{"formula": "β-cristobalite SiO2", "sg": "#122", "case": "-2% uniaxial strain along [001]", "xc": "GW (G0W0 from PBE)", "theoretical min. direct gap [eV]": 8.970, "experiment": "unstrained SiO2 (P42/mnm): optical gap = 8.75 eV (single crystal, 290 K, optical absorption threshold)"}
{"formula": "zincblende SiGe", "sg": "#216", "case": "-0.8% biaxial strain in the (001) plane", "xc": "B3LYP", "theoretical min. direct gap [eV]": 3.094}
{"formula": "MgZnO2", "sg": "#166", "xc": "LDA+U", "remark": "without LO-TO splitting", "highest Γ-point phonon frequency [cm⁻¹]": 577}
{"formula": "cubic AlSb", "case": "at 2 GPa", "xc": "DFT (PBEsol)", "bulk elastic modulus [GPa]": 62, "experiment": "AlSb (F-43m) at ambient pressure: bulk modulus = 58.1 GPa"}
{"formula": "SiSe2", "sg": "P41212", "xc": "HSE06@PBE", "theoretical min. direct gap [eV]": 2.952}
{"formula": "TaWN2", "sg": "Imm2", "xc": "DFT-LDA", "density of states N(E) averaged over approximately E_F ± 0.2 eV [states/eV per atom]": 0.336, "average band velocity magnitude at E_F [10⁵ m/s]": 5.629}
{"formula": "wurtzite AlN", "xc": "DFT (PBEsol)", "wavenumber of the lowest-lying optical phonon at the Brillouin zone centre (negative if imaginary) [cm⁻¹]": 234.4, "orientation-averaged phonon thermal conductivity at 300 K [W/m·K]": 312.1, "basal-plane (⊥ c) lattice thermal conductivity at T = 300 K [W/m·K]": 324.3, "lattice thermal conductivity parallel to c (300 K) [W/m·K]": 287.8, "orientation-averaged phonon thermal conductivity at 300 K for isotopically pure material [W/m·K]": 312.5, "experiment": "thermal conductivity = 250 W/(m K) (ceramic), thermal conductivity = 285 W/(m K) (hexagonal), thermal conductivity = 285 W/(m K) (295 K)"}
{"formula": "half-Heusler LiZnP", "case": "-2.25% uniaxial strain along [111]", "xc": "DFT (PBEsol)", "remark": "without LO-TO splitting", "highest Γ-point phonon frequency [cm⁻¹]": 401, "experiment": "unstrained LiZnP (F-43m): highest zone-centre phonon = 363 cm⁻¹ (Raman scattering)"}
{"formula": "rock-salt PbSe", "sg": "Fm-3m", "xc": "DFT (PBEsol)", "bulk elastic modulus [GPa]": 54, "experiment": "bulk modulus = 50 GPa"}
{"formula": "WTiN", "sg": "#160", "case": "on the lattice of WMoN", "xc": "DFT (PBEsol)", "mean NN distance [Å]": 2.086, "Ti-site bond length averaged over the 3 nearest neighbours [Å]": 2.070}
{"formula": "cubic V3Si", "xc": "DFT (PBEsol)", "bulk elastic modulus [GPa]": 208, "experiment": "bulk modulus = 176.37 GPa (298 K, adiabatic)"}
{"formula": "rhombohedral KNbO3", "sg": "R3m", "xc": "DFT (PBEsol)", "theoretical E_g [eV]": 2.14}
{"formula": "zinc-blende InP", "sg": "F-43m", "xc": "DFT (PBE)", "electron band mass [m_0]": 0.04, "experiment": "electron mass = 0.077 m_e (at Γ)"}
{"formula": "Mg3ZnO4", "sg": "#139", "xc": "DFT (PBE)", "atomic volume [Å^3/atom]": 9.7}
{"formula": "TiNbMoC2", "sg": "#160", "xc": "DFT (PBEsol)", "electron-phonon resistivity at 300 K [uOhm cm]": 20.3}
{"formula": "K2MgZnF6", "sg": "#225", "xc": "r2SCAN meta-GGA", "remark": "doubtful: it includes the strain energy of another functional's geometry", "energy relative to the composition-weighted average of KZnF3 and KMgF3 in their Pm-3m forms [meV atom⁻¹]": 2.252}